revPBE gives LuNaS<sub>2</sub> in R-3m, #166 a hole mass (harmonic mean over directions) of 0.518 m_e.
DFT-LDA predicts that VPtS4 in P2/m has a magnetic moment of 0.2 μB per atom.
DFT (PBEsol) predicts that BiO<sub>4</sub>Sb in P-4m2, #115 (at p = 10 GPa) has a change in volume of -5.993 %.
SCAN gives Ge5Si in P-3m1 a volume of 22 Å³ per atom.
DFT (PBEsol) gives Co<sub>2</sub>Mo in P6<sub>3</sub>/mmc, #194 (constrained to the TaCo<sub>2</sub> lattice) a mean distance to the nearest neighbour of 2.463 Å and a mean distance from the Mo site to its 16 nearest neighbours of 2.786 Å.
PBEsol+U gives N<sub>4</sub>O<sub>6</sub>Ti<sub>5</sub>Zr in Cm, #8 (+1% isotropic strain within the (001) plane) a calculated smallest direct gap of 2.251 eV.
DFT (PBEsol) predicts that a two-dimensional crystal of BiSbSe<sub>2</sub>Te (biaxially strained in plane by +2.25%) has a calculated smallest direct gap of 1.065 eV.
GW (G₀W₀@PBE) predicts that MoSTe in R3m, #160 (-0.8% isotropic strain within the (0001) plane) has a calculated band gap of 0.9 eV.
r2SCAN meta-GGA gives ordered AlP<sub>0.25</sub>As<sub>0.75</sub> in Pmm2, #25 (+2.25% isotropic strain within the (001) plane) a hole mass (harmonic mean over directions) of 0.278 m_e, an energy relative to the unstrained cell of 8.377 meV/atom and a mean in-plane stress, positive in tension of 2.623 GPa.
GFN1-xTB (tight binding) gives CuAu-I Ga<sub>0.5</sub>Al<sub>0.5</sub>As a volume of 23 Å³ per atom.
SevenNet-l3i5 (machine-learned potential) predicts that Cr<sub>2</sub>GeO<sub>4</sub> in Fd-3m, #227 (remark: not the ground state; without LO-TO splitting) has a highest zone-center phonon of 594 cm⁻¹.
r2SCAN meta-GGA predicts that O<sub>6</sub>Pb<sub>2</sub>TiZr in Pmm2, #25 (-1% isotropic strain within the (001) plane) has a volume of 14 Å³ per atom.
DFT (PBE) gives As<sub>4</sub>CdIn<sub>4</sub>O in R3m, #160 a lowest optical phonon at the zone centre (negative if imaginary) of -35.91 cm⁻¹.
DFT (PBEsol) gives C<sub>4</sub>HfMo<sub>2</sub>Zr in C2/m, #12 (-2.4% isotropic strain within the (001) plane) a lattice constant a of 10.26 Å, a lattice constant b of 3.078 Å, a lattice constant c of 5.571 Å, a density of 9.776 g/cm³, a mean distance to the nearest neighbour of 2.172 Å and a shortest distance from Mo to its first shell of neighbours of 2.145 Å.
DFT (PBE) predicts that AgCrS<sub>2</sub> in R3m, #160 has a density of 5.046 g/cm³, a mean distance to the nearest neighbour of 2.412 Å, a lattice constant a of 3.542 Å, a lattice constant c of 20.35 Å and a mean distance from the Ag site to its 5 nearest neighbours of 2.737 Å. Experiment gives AgCrS2 (R3m) a = 3.498, c = 20.537 Å (rhombohedral, 300 K, hexagonal setting, neutron powder diffraction).
DFT (PBEsol) gives GaAlNAs in P3m1 (-0.8% biaxial strain in the (0001) plane) a lattice constant a of 3.536 Å, a lattice constant c of 6.013 Å, a density of 4.735 g/cm³, a mean distance to the nearest neighbour of 2.055 Å, a shortest distance from N to its first shell of neighbours of 1.882 Å and a longest distance from N to its first shell of neighbours of 2.110 Å.